Calculated properties

With PBEsol+U, we obtain for Mg₄MnO₅ in #166 (uniaxially strained by -0.8% along [0001]) a largest spin moment on one atom of 4.637 μB.
With DFT (PBE), we obtain for NaCu7O4 in C2/m (+3% shear strain between [010] and [001]) a mean distance to the nearest neighbour of 1.886 Å, a shortest distance from Cu to its first shell of neighbours of 1.831 Å and a longest distance from Cu to its first shell of neighbours of 1.886 Å.
As measured, unstrained Zr3GeO8 (I-42m) has a = 5.005, c = 10.452 Å (diffraction). Calculations on Zr₃GeO₈ in #121 (+0.8% (001) biaxial strain) with DFT (PBEsol) yield a lattice constant a of 5.043 Å, a lattice constant c of 10.37 Å, a density of 5.971 g/cm³, a mean distance to the nearest neighbour of 1.953 Å, a shortest distance from O to its first shell of neighbours of 1.790 Å and a longest distance from O to its first shell of neighbours of 2.163 Å.
Calculations on Zr₂TiN₃ in #12 (ordered C2/m structure with 44% unlike-atom pairs) with DFT (PBEsol) yield a density of states within about 0.4 eV of the Fermi level of 0.373 states/eV per atom.
With mBJ, we obtain for SnGeSi2O8 in Immm a calculated band gap of 4.1 eV.
Calculations on La₂AuGe₃Si₃ in #38 (at a pressure of 2 GPa) with DFT (PBEsol) yield a volume of 21 Å³ per atom.
Calculations on a 2D form of CoCl₂ (cobalt chloride) (uniaxial ΔL/L0 = +0.5% along the in-plane direction orthogonal to a shortest lattice vector) with PBE+U yield an electron affinity of 4.8 eV.
Calculations on Pb₂NbSnO₆ in #123 with WC yield a density of states within about 0.2 eV of the Fermi level of 0.296 states/eV per atom.
With SevenNet-l3i5 (machine-learned potential), we obtain for SnSiC2 in P63mc (P3m1 order with 50% unlike pairs) a volume of 13 Å³ per atom.
With non-SCC DFTB (tight binding), we obtain for rock salt silicon carbide an energy relative to the Pmma structure of 498.9 meV/atom.
With DFT (PBEsol), we obtain for NbWCo₆ in #187 (moments aligned ferromagnetically) (remark: doubtful: the smearing may have much effect on the result) a magnetic moment of 0.0 μB per atom.
Calculations on LaTaO₄ (lanthanum tantalate) in #13 with MACE-MPA-0 (machine-learned potential) yield a formation energy of -3.4 eV per atom.
Measurements on unstrained PtSi (Pnma) find a volume of 14.79 Å³/atom (diffraction). Calculations on MnP-type platinum silicide (uniaxially strained by +1% along [100]) with MACE-MPA-0 (machine-learned potential) yield a volume of 15 Å³ per atom.
With HSE06@PBE, we obtain for Ga₂SeS in #156 (uniaxially strained by +3% along [11̄00]) a calculated band gap of 1.4 eV.
With DFT (PBEsol), we obtain for Ni5AuSn2 in Amm2 (-4.5% uniaxial strain along [010]) a density of states within about 0.2 eV of the Fermi level of 0.537 states/eV per atom, an energy relative to the unstrained cell of 16.75 meV/atom and a uniaxial stress, positive in tension of -9.896 GPa.
With DFT (PBEsol), we obtain for Ga3P2Sb in I-4m2 (-3% biaxial strain in the (110) plane) a volume of 22 Å³ per atom.